First-principles data

PBEsol run on cubic Ga₂Y₆N (Fm3̄m) finished: bulk modulus B_0 = 68 GPa
r²SCAN run on tetragonal Mg₂ThSi₂ (P4/mmm) finished: bulk modulus B_0 = 85 GPa
r2SCAN+U run on Ag2Mo2O7 (P-1) finished: bulk modulus B_0 = 62 GPa
r²SCAN run on rhombohedral Mg₅Li₃GeSb₃ (R3m) finished: bulk modulus B_0 = 43 GPa
r²SCAN run on cubic ZnBaLiKF₆ (F4̄3m) finished: bulk modulus B_0 = 71 GPa
r2SCAN+rVV10 run on tetragonal Ra₅Sb₂O₂ (P4/mmm) finished: bulk modulus B_0 = 38 GPa
r2SCAN+rVV10 run on trigonal Ge₃Te₂S (P3̄m1) finished: bulk modulus B_0 = 59 GPa
r²SCAN run on tetragonal MoZrN (P4/nmm) finished: bulk modulus B_0 = 257 GPa
r²SCAN run on monoclinic Sr₃B₂S₆ (C2/c) finished: bulk modulus B_0 = 39 GPa
r2SCAN+U+rVV10 run on Zn5O2(AsO4)2 (P-1) finished: bulk modulus B_0 = 129 GPa
r²SCAN run on K2PtCl6-type potassium hexahydridosilicate finished: bulk modulus B_0 = 21 GPa
r²SCAN run on orthorhombic CoFeP (Pnma) finished: bulk modulus B_0 = 192 GPa
r2SCAN+U run on Mg3FeO4 (C2/m) finished: bulk modulus B_0 = 161 GPa; vs lab value: Mg0.75Fe0.25O (alloy, Fm-3m): bulk modulus 160 GPa (300 K, spin-crossover EOS refit)
r²SCAN run on rock-salt LuTe (Fm-3m) finished: bulk modulus B_0 = 72 GPa
r²SCAN run on monoclinic TaTi₅C₆ (C2/m) finished: bulk modulus B_0 = 276 GPa
r²SCAN run on orthorhombic Sc₃Te (Cmcm) finished: bulk modulus B_0 = 69 GPa
r²SCAN run on Ni2TiO4 (Fd-3m) finished: bulk modulus B_0 = 200 GPa
r²SCAN run on monoclinic Tl₄GeS₄ (Cc) finished: bulk modulus B_0 = 17 GPa
r²SCAN run on monoclinic RuZnLaSrO₆ (P2₁) finished: bulk modulus B_0 = 156 GPa
r²SCAN run on Sr5Ti5O13 (P4/m) finished: bulk modulus B_0 = 138 GPa
r²SCAN run on tetragonal Ta₃Si₂ (P4/mbm) finished: bulk modulus B_0 = 224 GPa
r²SCAN run on tetragonal Pd₆FeTa (P4/mmm) finished: bulk modulus B_0 = 200 GPa
r²SCAN run on hexagonal magnesium stannide (P6̄2m) finished: bulk modulus B_0 = 48 GPa; vs lab value: Mg2Sn (Fm-3m): bulk modulus 41 GPa
r²SCAN run on SmRu2Si2 (I4/mmm) finished: bulk modulus B_0 = 151 GPa
r²SCAN run on orthorhombic gallium vanadate (Cmcm), no spin finished: bulk modulus B_0 = 112 GPa
r²SCAN run on monoclinic PdMg₃Y (P2₁/m) finished: bulk modulus B_0 = 54 GPa
r2SCAN+rVV10 run on cubic ordered Hg₀.₇₅Cd₀.₂₅Te (P4̄3m) finished: bulk modulus B_0 = 43 GPa
r²SCAN run on NaCl-type lanthanum bismuthide finished: bulk modulus B_0 = 51 GPa; vs lab value: bulk modulus 52 GPa (rock salt (B1), powder, high-pressure synchrotron XRD)
r2SCAN+rVV10 run on triclinic CdKGeAs₂ (P1̄) finished: bulk modulus B_0 = 29 GPa
r²SCAN run on orthorhombic AlMo₅V₆ (Immm) finished: bulk modulus B_0 = 221 GPa
r²SCAN run on tetragonal Cd₃Ni (P4₂/mnm) finished: bulk modulus B_0 = 76 GPa
r2SCAN+U run on tetragonal MnBa₂O₄ (I4/mmm) finished: bulk modulus B_0 = 109 GPa